{"formula": "trigonal B₂AlSb₃", "sg": "P3m1", "xc": "DFT-PBE", "remark": "without LO-TO splitting", "top zone-centre optical mode [1/cm]": 568}
{"formula": "In2GeSiO7", "sg": "Cm", "case": "-0.75% biaxial strain in the (100) plane", "xc": "DFT-PBE", "cell length a [Å]": 6.762, "b-axis length [Å]": 8.792, "c-axis length [Å]": 4.851, "density [g cm⁻³]": 5.214, "mean distance to the closest neighbouring atom [Å]": 1.771, "shortest In–X distance (X in the first shell) [Å]": 2.114}
{"formula": "orthorhombic InS", "sg": "Pnnm", "case": "+4.5% shear strain between [100] and [001]", "xc": "DFT-PBEsol", "remark": "without LO-TO splitting", "top zone-centre optical mode [1/cm]": 317, "experiment": "unstrained InS (Pnnm): highest zone-centre phonon = 317.6 cm⁻¹ (single crystal, 300 K, Raman scattering)"}
{"formula": "Fe7Co", "sg": "P2/m", "xc": "DFT-PBEsol", "net magnetic moment μ [μB per atom]": 2.4}